Computed values

1. YAlO3 (R-3c): PBEsol lattice parameter along the a axis 5.257 Å, c lattice constant 12.60 Å, ρ 5.417 g cm⁻³, mean NN distance 1.956 Å, minimum first-shell distance around Al 1.888 Å, d<sub>max</sub> from Al to its first coordination shell 1.888 Å; vs experiment: YAlO3 (Pnma): density 5.37 g/cm³ (298 K, Ce-activated)
2. orthorhombic CSiO<sub>4</sub> (#44): r2SCAN average volume per atom 12.3 Å^3/atom
3. trigonal Hf<sub>3</sub>Ru<sub>3</sub>BiAs<sub>2</sub> (#143), (0001) plane strained biaxially by +1.5%: PBEsol average volume per atom 17.3 Å^3/atom
4. trigonal Y<sub>3</sub>AlIn<sub>2</sub>N<sub>6</sub> (#157): PBE electron band mass 0.17 m0
5. rhombohedral ordered In<sub>0.4</sub>Al<sub>0.6</sub>P (#160): PBE m<sub>h</sub>* (harmonic average over directions) 0.284 m0
6. Zr9Co2As4 (P4/mbm): PBE magnetization M 0.00 Bohr magnetons per atom
7. orthorhombic SnGeSSe (#26), under uniaxial strain of +1.5% in the [001] direction: rev-vdW-DF2 lattice parameter along the a axis 3.955 Å, lattice parameter b 4.306 Å, c lattice constant 11.36 Å, ρ 5.190 g cm⁻³, mean NN distance 2.535 Å, minimum first-shell distance around Sn 2.697 Å
8. hexagonal HfTaAl<sub>3</sub>C<sub>4</sub> (#187): PET-OMat-S (machine-learned potential) bulk modulus 199 GPa
9. monoclinic Na<sub>2</sub>Fe<sub>3</sub>TaO<sub>8</sub> (#12): PBE+U E<sub>f</sub> -2.15 eV/atom
10. orthorhombic Zn<sub>3</sub>SeTe<sub>2</sub> (#44): LDA transverse elastic wave velocity in the polycrystal 2.057 km/s, Debye temperature from elastic constants 231.3 K
11. seifertite (SiO<sub>2</sub>): PBEsol bulk modulus 309 GPa; vs experiment: SiO2 (amorphous, silica glass): bulk modulus 37 GPa
12. rock-salt CsCl (#225): LAK (remark: doubtful) m<sub>h</sub>* (harmonic average over directions) 2.006 m0
13. orthorhombic SnSi<sub>2</sub>O<sub>6</sub> (#21), fixed GeSi<sub>2</sub>O<sub>6</sub> cell: PBEsol (remark: doubtful) computed E<sub>g</sub> (direct) 3.378 eV
14. rhombohedral ordered Zn<sub>0.5</sub>Hg<sub>0.5</sub>Te (#160), (0001) plane strained biaxially by +1%: PET-OMAD-S (machine-learned potential) lowest zone-center optical phonon frequency (negative if imaginary) 23.70 cm-1
15. monoclinic In<sub>5</sub>AlN<sub>3</sub>As<sub>3</sub> (#8), under uniaxial strain of +1.5% in the [010] direction: PBE d<sub>max</sub> from Al to its first coordination shell 1.931 Å, average lateral strain -0.459 %
16. trigonal ordered ZnS<sub>0.5</sub>Se<sub>0.5</sub> (#156), ordered P3m1 structure with 25% unlike-atom pairs: PBE (remark: doubtful: it includes the strain energy of another functional's geometry) relative energy vs. the P3m1 ordering with 38% heteroatomic pairs -0.155 meV atom⁻¹
17. rhombohedral PbZnSe<sub>2</sub> (#166): PBEsol lattice parameter along the a axis 3.986 Å, c lattice constant 20.02 Å, ρ 7.786 g cm⁻³, mean NN distance 2.767 Å
18. MnFePBr, freestanding sheet: PBEsol electronic DOS in a window of about ±0.2 eV centered on the Fermi energy 0.627 states/eV per atom, spin polarization ratio near the Fermi energy 57.34 %, highest spin magnetic moment among all atomic sites 2.283 Bohr magnetons
19. tetragonal La<sub>2</sub>ScAlO<sub>6</sub> (#123), pressurized to 4 GPa: r2SCAN m<sub>h</sub>* (harmonic average over directions) 0.758 m0
20. SnO, freestanding sheet, uniaxial ε = -3% along the shortest lattice translation: MS2 EA 2.58 eV
21. cubic Nd<sub>3</sub>Co<sub>3</sub>GaAl<sub>8</sub> (#221): PBE lattice parameter along the a axis 6.453 Å
22. AlAsO4 (P3121), +4.5% biaxial strain in the (0001) plane, other dimensions held: SevenNet-l3i5+D3(BJ) (machine-learned potential) ΔE vs. the undeformed cell 11.78 meV atom⁻¹, mean in-plane normal stress in the tension-positive convention 2.791 GPa
23. monoclinic Ti<sub>3</sub>SiO<sub>8</sub> (#12): GFN1-xTB (tight binding) computed VBM–CBM gap 1.48 eV
24. tetragonal ordered Sn<sub>0.5</sub>Si<sub>0.5</sub>O<sub>2</sub> (#82): PBEsol average volume per atom 17.9 Å^3/atom
25. TaRe2S5Se, sheet: WC electronic DOS in a window of about ±0.2 eV centered on the Fermi energy 0.397 states/eV per atom
26. monoclinic RuNi<sub>3</sub>SiGe<sub>3</sub> (#6): MACE-MPA-0 (machine-learned potential) lowest zone-center optical phonon frequency (negative if imaginary) 100.8 cm-1
27. rhombohedral ordered Ga<sub>0.6</sub>Al<sub>0.4</sub>Sb (#160), pressurized to 1.5 GPa: BLYP average volume per atom 31.2 Å^3/atom
28. B1-MoN (Fm-3m): rev-vdW-DF2 electronic DOS in a window of about ±0.2 eV centered on the Fermi energy 0.852 states/eV per atom, average Fermi velocity 6.031 10⁵ m/s, energy relative to the P63/mmc phase 383.7 meV atom⁻¹
29. YAl2 (Fd-3m): PBE E<sub>f</sub> -0.54 eV/atom; vs experiment: formation enthalpy -160.4 kJ/mol (Calvet calorimetry)
30. orthorhombic Ta<sub>2</sub>O<sub>5</sub> (#25), pressurized to 5 GPa: LDA d<sub>max</sub> from O to its first coordination shell 2.115 Å, volume change -2.124 %
31. trigonal BaBeS<sub>2</sub> (#156): PBE average volume per atom 26.4 Å^3/atom
32. monoclinic La<sub>2</sub>LuAlO<sub>6</sub> (#12), under uniaxial strain of -3.6% in the [010] direction: r2SCAN ΔE vs. the undeformed cell 12.72 meV atom⁻¹, σ<sub>uniaxial</sub> (tensile > 0) -8.742 GPa